DFT results

crystal, space group, system, experiment, method, remark, result
tetrataenite (NiFe), -, ε_biax = -1.5% in the (001) plane, unstrained NiFe (P4/mmm): volume = 11.49 Å³/atom (diffraction), PET-OMat-S (machine-learned potential), -, volume per atom 11.0 Å3/atom
L12 Pt3Pb, Pm-3m, -, volume = 16.71 Å³/atom (diffraction), CHGNet 0.3.0 (machine-learned potential), -, volume per atom 17.6 Å3/atom
LiAgCuSe2, C2/m, -, -, DFT (PBEsol), -, volume per atom 20.9 Å3/atom
Cd2STe, R3m, -, -, Stillinger-Weber (force field), -, volume per atom 29.1 Å3/atom
niobium(V) chloride, Immm, -, NbCl5 (C2/m): density = 2.75 g/cm³ (given as specific gravity), PBE+D3(BJ), -, ρ 2.962 g/cm³; mean distance to the closest neighbouring atom 2.467 Å; unit cell dimension a 4.190 Å; b lattice parameter 6.804 Å; c-axis lattice parameter 10.62 Å; shortest Nb nearest-neighbor distance 2.284 Å
AgCu2Ga, P4/mmm, ε_biax = +1% in the (001) plane, -, DFT (PBEsol), -, volume per atom 13.5 Å3/atom
TaNb3P4, Cc, Cc order with 50% unlike pairs, -, DFT (PBEsol), -, volume per atom 15.5 Å3/atom
CoAgAl2, P4/mmm, -2.4% biaxial strain in the (001) plane, -, PET-OMat-S (machine-learned potential), without LO-TO splitting, highest phonon wavenumber at q = 0 (without LO–TO splitting) 310 cm⁻¹
YBa2NbO6, P4/mmm, -, YBa2NbO6 (Fm-3m): volume = 14.99 Å³/atom (diffraction), DFT (PBEsol), -, volume per atom 15.1 Å3/atom
SrPbAsI, Pmm2, -, -, DFT (PBEsol), -, maximum first-shell I–neighbour separation r_max 3.174 Å
MgCd2TeO6, Fm-3m, -, -, LDA (VWN), -, electronic density of states near the Fermi level (within about 0.2 eV) 0.024 states/eV per atom
In3P2As, P3m1, "P3m1-ordered, unlike-pair fraction 17%", -, MACE-MPA-0+D3(BJ) (machine-learned potential), -, "E_rel (reference: P3m1 ordering, 33% unlike pairs) 1.483 meV/atom"
CsCl-type FeCo, -, -, "saturation moment per atom = 2.35 μB (CuZn type, 0 K, ordered state)", DFT (PBEsol), -, net magnetic moment μ 2.28 μ_B/atom
Cs2AgYF6, P4/mmm, "P4/mmm-ordered, unlike-pair fraction 67%", -, DFT (LDA), -, ρ 5.216 g/cm³; mean distance to the closest neighbouring atom 2.340 Å
Au2ZnGeS4, I-42m, on the lattice of Au2ZnSnS4, -, DFT (PBEsol), -, mean distance to the closest neighbouring atom 2.373 Å; Ge-site bond length averaged over the 4 nearest neighbours 2.313 Å
Li6SiMoO8, Pm, "(001)-plane biaxial strain: +3%, cell clamped out of plane", -, DFT (PBE), -, computed minimum direct band gap 2.746 eV